DFT results

YPt2Al9 [I41/amd, tetragonal]
functional: DFT-r2SCAN
cell volume per atom: 16.7 Å³/atom

Hf3ZnAl2 [P4/mmm]
functional: DFT-r2SCAN
cell volume per atom: 18.3 Å³/atom

CaMg11Al [C2/m]
functional: DFT-r2SCAN
cell volume per atom: 23.5 Å³/atom

Rb2KLaBr6 [P21/c, monoclinic]
functional: r2SCAN+rVV10
cell volume per atom: 38.3 Å³/atom

NbIrSi [P21/m, monoclinic]
functional: DFT-r2SCAN
cell volume per atom: 14.8 Å³/atom
experimental value: NbIrSi (Pnma): volume = 14.76 Å³/atom (diffraction)

C15H13NO3 [P-1, triclinic]
functional: r2SCAN+rVV10
cell volume per atom: 9.0 Å³/atom

YAgGa2Al [I-4m2]
functional: DFT-r2SCAN
cell volume per atom: 18.9 Å³/atom

ZrNb2Ge2 [P4/mbm, tetragonal]
functional: DFT-r2SCAN
cell volume per atom: 17.5 Å³/atom